GeSi2O6 (C222) by SCAN (remark: doubtful: it includes the strain energy of another functional's geometry) => enthalpy of formation -2.6 eV/atom
ordered GaTe0.6S0.4 (I4/mmm), at 2 GPa by PBE+D3(BJ) => D(E) averaged from about 0.2 eV below to about 0.2 eV above E_F 0.340 states/eV per atom
Ni3Co3Fe2 (Fmmm), uniaxial strain ∥ [010]: -1.5% by DFT-PBEsol => magnetic moment per atom 1.5 μB/atom
2H-YCuO2 (P63/mmc) by PET-OMat-S (machine-learned potential) => cell volume per atom 16 Å^3/atom
C15 CaPd2 (Fd-3m) by DFT-PBE => D(E) averaged from about 0.2 eV below to about 0.2 eV above E_F 0.561 states/eV per atom
Ti2PbCaO6 (Amm2) by DFT-r2SCAN => theoretical direct gap E_g,dir 2.924 eV
cubic TiSrO3 (Pm-3m) by DFT-PBE (remark: without LO-TO splitting) => highest-frequency Γ mode without LO–TO splitting 509 cm-1; vs lab value: highest zone-centre phonon = 546 cm⁻¹ (cubic perovskite, earlier experimental reports)
ordered W0.5Mo0.5N (P3m1), under +3% shear between [1-100] and [11-20] by PET-OMAD-S (machine-learned potential) => strain energy 4.438 meV atom⁻¹, tangential stress 4.986 GPa
CuIn3As2Se2 (P-4m2), +3% uniaxial strain along [110] by DFT-PBEsol => cell volume per atom 26 Å^3/atom
ordered Ge0.625Si0.375 (P3m1) by PET-OMat-S (machine-learned potential) (remark: without LO-TO splitting) => highest-frequency Γ mode without LO–TO splitting 461 cm-1
SnC3O8 (C2) by DFT-HSE06 => theoretical band gap 4.8 eV
TlNi2Se2 (I4/mmm) by revTPSS => D(E) averaged from about 0.2 eV below to about 0.2 eV above E_F 0.927 states/eV per atom